Calculations on neutral antisite vanadium on the tellurium sublattice (site 5 of 7) in Mo3VSeTe7 (P3m1, trigonal) (supercell size: 36 atoms, reference: pure elements) with PET-OMat-S (machine-learned potential) (remark: doubtful: it includes the strain energy of another functional's geometry) yield a formation enthalpy of 2.8 eV.
In experiments on Al2Cu (I4/mcm), a = 6.066, c = 4.874 Å (θ (tetragonal)). Calculations on theta-Al2Cu with r2SCAN meta-GGA yield a lattice parameter a of 6.014 Å and a unit cell dimension c of 4.777 Å.
Calculations on Ti2MoAu (P4/mmm, tetragonal) with r2SCAN meta-GGA yield a mean atomic volume of 16 Å³/atom.
Calculations on a cobalt atom occupying a gallium lattice site in rock-salt gallium nitride (25% Co substitution) with r2SCAN+SOC (remark: doubtful: the moment doesn't fit the electron count, so bands are partly filled on this k-mesh) yield a theoretical electronic gap between occupied and empty levels of 0.000 eV.
With r2SCAN meta-GGA, we obtain for a niobium atom occupying a molybdenum lattice site (next to 8 Mo and 4 Ni) in Mo6PtNi (P4/mmm, tetragonal) (1 out of 24) a ΔE_sub of 0.0 eV.
Calculations on a neutral Ca interstitial in BaCa3Al8 (Cm) (36-atom cell, from the pure elements) with MACE-MPA-0 (machine-learned potential) yield a formation enthalpy of 3.9 eV.
With TASK, we obtain for a (001) slab of ScCr2Te4 (C2/m, monoclinic) (18.4 Å thick film) an electronic DOS in a window of about ±0.2 eV centered on the Fermi energy of 0.353 states/eV per atom, a spin polarization near the Fermi level of 82.79 % and a maximum local spin moment of 3.994 μ_B.
In the lab, Zr2Se (Pnnm) shows a volume of 19.98 Å³/atom (diffraction). With GGA-PBEsol, we obtain for Zr2Se (P63/mmc) a mean atomic volume of 21 Å³/atom.
Calculations on a (101) film of ScAgAs2 (about 11 Å thick (on the ordered crystal's own axes)) with HSE06 hybrid DFT yield an electronic DOS in a window of about ±0.2 eV centered on the Fermi energy of 0.328 states/eV per atom.
Calculations on CaLaY2Ru (P4/mmm, tetragonal) with AM05 yield an electronic DOS in a window of about ±0.4 eV centered on the Fermi energy of 1.032 states/eV per atom.
Calculations on La5SnTe4 (I4/m) with rev-vdW-DF2 yield an electronic DOS in a window of about ±0.4 eV centered on the Fermi energy of 0.503 states/eV per atom.
Calculations on a (10-10) slab of Sc3Ru2IrAl3 (P-62m, hexagonal) (11.7 Å thick film) with GGA-PBEsol yield an electronic DOS in a window of about ±0.2 eV centered on the Fermi energy of 0.427 states/eV per atom.
Calculations on neutral antisite vanadium on the scandium sublattice in ScV3B8 (P6/mmm, hexagonal) (supercell of 48 atoms) with r2SCAN meta-GGA yield an average outward movement of the atoms coordinating the defect site of -0.042 Å and a largest displacement of a host atom of 0.050 Å.
Calculations on YbFe2Ge2 (I4/mmm) with HSE06 hybrid DFT (remark: doubtful: the result may owe much to the strain of another method's geometry) yield a net magnetic moment μ of 1.0 μB/atom.
With r2SCAN+rVV10, we obtain for titanium diselenide (P6_3/mmc, hexagonal) (remark: doubtful: it includes the strain energy of another functional's geometry) a ΔH_f of -1.2 eV atom⁻¹.
Calculations on a neutral missing copper atom in Ba2Sr2Cu (P4/mmm, tetragonal) (supercell size: 30 atoms, reference: pure elements) with AM05 yield a formation enthalpy of -0.5 eV.
Calculations on a (110) slab of Ti5Ru4Rh (P4/mmm, tetragonal) (4.3 Å thick film) with HSE06 hybrid DFT yield a theoretical electronic band gap of 0.0 eV.
With r2SCAN meta-GGA, we obtain for a (001) slab of HfTaSi (I4/mmm, tetragonal) (14.5 Å thick film) an electronic DOS in a window of about ±0.2 eV centered on the Fermi energy of 0.489 states/eV per atom.
With GGA-PBEsol, we obtain for a neutral Si-on-Ga antisite (4-fold site) in La2Pd4Ga3Si (C222) (30-atom cell, from the pure elements) a formation enthalpy of -0.3 eV.
With r2SCAN meta-GGA, we obtain for a lithium atom occupying a zinc lattice site in ZnGa2SSe3 (P1, triclinic) (1 out of 5) a lattice parameter a of 5.508 Å, a lattice parameter b of 5.531 Å, a unit cell dimension c of 6.613 Å, an average distance from the dopant site to its 4 nearest neighbors of 2.486 Å and an atomic volume change ΔΩ/Ω_0 of 0.114 %.
Calculations on Co4IrPtPd2Si4 (I-42m, tetragonal) with GGA-PBEsol yield a mean atomic volume of 13 Å³/atom.
With r2SCAN+D3(BJ), we obtain for an indium atom occupying a tin lattice site (site 1 of 3) in ZrSn3S8 (P3m1, trigonal) (1 out of 9) a lattice parameter a of 3.666 Å, a unit cell dimension c of 23.62 Å, an average distance from the dopant site to its 6 nearest neighbors of 2.614 Å and an atomic volume change ΔΩ/Ω_0 of -0.504 %.
With MACE-MPA-0+D3(BJ) (machine-learned potential), we obtain for Sr4Zn3HgO8 (R-3m, rhombohedral) a ΔH_f of -2.1 eV atom⁻¹.
With r2SCAN meta-GGA, we obtain for a neutral missing gallium atom (next to 2 N) in InGa2N2As (Imm2, orthorhombic) (supercell size: 30 atoms, reference: pure elements) a formation enthalpy of 0.7 eV.